Calculated properties

| Compound | Symmetry | System | Theory | Calculated band gap [eV] | measured |
|---|---|---|---|---|---|
| RhPdZnAl | P4mm | - | DFT-HSE06 | 0.0 | - |
| Ba2Cu2Cd2S5 | C2/m | (100)-oriented surface, 13.2 Å thick layer | BEEF-vdW | 1.0 | bulk Ba2Cu2Cd2S5 (C2/m): band gap = 2.21 eV (UV-vis diffuse reflectance) |
| TaNb2Ge2 | P4/mbm | (100)-oriented surface, 10.2 Å thick layer | DFT-HSE06 | 0.0 | - |
| Ni8Al | I4/mmm | (001) surface, 7.0 Å film | DFT-PBEsol | 0.0 | - |
| LiPtPd2 | Cmmm | - | HISS | 0.0 | - |
| Ti3Nb2Cr2 | C2/m | - | DFT-HSE06 | 0.0 | - |
| Co4Ni8Cu | C2/m | (100)-oriented surface, 11.6 Å thick layer | r2SCAN+rVV10 | 0.0 | - |
| Ag8As | I4/mmm | (100) surface, 8.7 Å film | DFT-PBEsol | 0.0 | - |
| SrCaIrPtSn4 | Amm2 | - | HISS+SOC | 0.0 | - |
| HfZrZn4 | Immm | (100) surface, 4.3 Å film | DFT-HSE06 | 0.0 | - |
| Mo3Ga4 | Immm | - | DFT-HSE06 | 0.0 | - |
| PdAu2Sn2 | C2/c | - | HISS | 0.0 | - |